DFT results

| Compound | Space group | System | Functional | Result | measured |
|---|---|---|---|---|---|
| Si8 Ta1 Ti7 | Pmmm | magnesium atom occupying a titanium lattice site (site 5 of 5), substituted fraction x = 1/14 | DFT (PBEsol) | lattice constant a 3.611 Å; lattice constant b 7.586 Å; lattice constant c 8.402 Å; mean distance from the doped site to its 12 nearest neighbours 2.759 Å; change in volume per atom 0.617 % | - |
| Hf1 Mo1 N2 | P-6m2 | - | DFT (PBEsol) | lattice constant a 3.610 Å; lattice constant c 4.384 Å | - |
| tetragonal germanium dioxide | - | - | DFT-LDA | lattice constant a 4.390 Å; lattice constant c 2.875 Å; density 6.272 g/cm³; mean distance to the nearest neighbour 1.876 Å; shortest distance between two atoms 1.876 Å | a = 4.396, c = 2.863 Å (tetragonal), density 6.28 g/cm³ (rutile, 298 K) |
| FeAl (iron monoaluminide) | Pm-3m | - | DFT (PBEsol) | lattice constant a 2.845 Å; density 5.971 g/cm³; mean distance to the nearest neighbour 2.464 Å; shortest distance between two atoms 2.464 Å | a = 2.903 Å (CsCl type), density 5.56 g/cm³ |
| SnGeS2Se2 | Pm | Bi substituting for Ge, 1 in 4 | PBE+D3(BJ) | lattice constant a 5.855 Å; lattice constant b 3.694 Å; lattice constant c 6.388 Å; mean distance from the doped site to its 6 nearest neighbours 2.793 Å; change in volume per atom 2.647 % | - |
| MgZnSnGeO6 | R3 | In substituting for Mg, 1 in 4 | DFT (PBEsol) | lattice constant a 5.190 Å; lattice constant c 14.00 Å; mean distance from the doped site to its 6 nearest neighbours 2.183 Å; change in volume per atom 3.038 % | - |
| 1T-hafnium disulfide | P-3m1 | nitrogen atom occupying a sulfur lattice site, (0001)-oriented, in-plane biaxial strain of -1%, 1 of 18 sites doped | PBE+D3(BJ) | lattice constant a 3.569 Å; lattice constant c 5.673 Å; mean distance from the doped site to its 3 nearest neighbours 2.041 Å; change in volume per atom -1.816 % | - |
| cristobalite-type boron arsenate | I-4 | - | DFT (PBE) | lattice constant a 4.577 Å; lattice constant c 6.862 Å; density 3.458 g/cm³; mean distance to the nearest neighbour 1.519 Å; shortest distance between two atoms 1.480 Å | a = 4.458, c = 6.796 Å, density 3.642 g/cm³ (tetragonal, calculated from X-ray cell) |
| Bi3 Sb1 Te6 | R3m | arsenic atom occupying a tellurium lattice site (site 4 of 6), with 16.7% arsenic | r²SCAN+D3(BJ) | lattice constant a 4.277 Å; lattice constant c 60.69 Å; mean distance from the doped site to its 3 nearest neighbours 2.845 Å; change in volume per atom -6.752 % | - |
| Bi3Te2S | P-3m1 | - | PBE+D3(BJ) | lattice constant a 4.320 Å; lattice constant c 23.20 Å | a = 4.316, c = 23.43 Å (sulphotsumoite) |
| Al2 Cu1 Ir1 | P6₃mc | - | DFT (PBEsol) | lattice constant a 4.154 Å; lattice constant c 7.730 Å | - |
| Ti2SeS | Imm2 | - | DFT (PBEsol) | lattice constant a 3.296 Å; lattice constant b 6.560 Å; lattice constant c 5.711 Å; density 5.561 g/cm³; mean distance to the nearest neighbour 2.496 Å; shortest distance between two atoms 2.492 Å | - |
| La1 Sc1 Si1 | I4/mmm | - | DFT (PBE) | lattice constant a 4.342 Å; lattice constant c 16.11 Å; density 4.635 g/cm³; mean distance to the nearest neighbour 2.995 Å; shortest distance between two atoms 2.887 Å | c = 16.051 Å (300 K, neutron powder diffraction) |
| Ge5 Pb3 Sn2 | R3m | bismuth atom occupying a tin lattice site (site 1 of 2), with 12.5% bismuth | DFT (PBEsol) | lattice constant a 4.443 Å; lattice constant c 53.97 Å; mean distance from the doped site to its 4 nearest neighbours 2.792 Å; change in volume per atom 1.110 % | - |
| Se2 Ta1 Te2 W1 | P3m1 | chlorine atom occupying a selenium lattice site (next to 3 W), substituted fraction x = 1/8 | rev-vdW-DF2 | lattice constant a 3.484 Å; lattice constant c 13.33 Å; mean distance from the doped site to its 3 nearest neighbours 2.524 Å; change in volume per atom -1.913 % | - |
| InN | F-43m | Si substituting for N, 1 in 16 | DFT (PBEsol) | lattice constant a 5.051 Å; mean distance from the doped site to its 4 nearest neighbours 2.468 Å; change in volume per atom 3.738 % | - |
| Cd1 Pb1 S1 Se1 | P3m1 | silver atom occupying a cadmium lattice site, substituted fraction x = 1/9 | rev-vdW-DF2 | lattice constant a 4.059 Å; lattice constant c 6.967 Å; mean distance from the doped site to its 6 nearest neighbours 2.830 Å; change in volume per atom -0.811 % | - |
| MgAg2 | C2/m | - | DFT (PBE) | lattice constant a 12.44 Å; lattice constant b 3.067 Å; lattice constant c 5.912 Å | - |
| Al1 N5 Sc4 | I4/m | - | DFT (PBEsol) | lattice constant a 6.948 Å; lattice constant c 4.429 Å; density 4.301 g/cm³; mean distance to the nearest neighbour 2.155 Å; mean distance from Al to its 6 nearest neighbours 2.157 Å | - |
| Ga1 In1 P1 Sb1 | R3m | cadmium atom occupying a gallium lattice site, with 25% cadmium | DFT (PBEsol) | lattice constant a 4.186 Å; lattice constant c 21.51 Å; mean distance from the doped site to its 4 nearest neighbours 2.612 Å; change in volume per atom 0.538 % | - |
| Al2 As3 In4 Sb3 | P1 | - | DFT (PBEsol) | lattice constant a 4.371 Å; lattice constant b 7.540 Å; lattice constant c 11.55 Å | - |
| Al3 As2 P1 | Imm2 | - | DFT (PBE) | lattice constant a 4.001 Å; lattice constant b 12.00 Å; lattice constant c 5.652 Å | - |
| Al6 As2 P3 Sb1 | P3m1 | silicon atom occupying an arsenic lattice site (site 2 of 2), with 12.5% silicon | DFT (PBE) | lattice constant a 4.004 Å; lattice constant c 19.98 Å; mean distance from the doped site to its 4 nearest neighbours 2.399 Å; change in volume per atom -0.137 % | - |
| Ge4 S1 Se2 Te1 | Pm | antimony atom occupying a selenium lattice site (site 1 of 2), substituted fraction x = 1/8 | rVV10 | lattice constant a 4.520 Å; lattice constant b 3.974 Å; lattice constant c 11.53 Å; mean distance from the doped site to its 3 nearest neighbours 2.811 Å; change in volume per atom 0.824 % | - |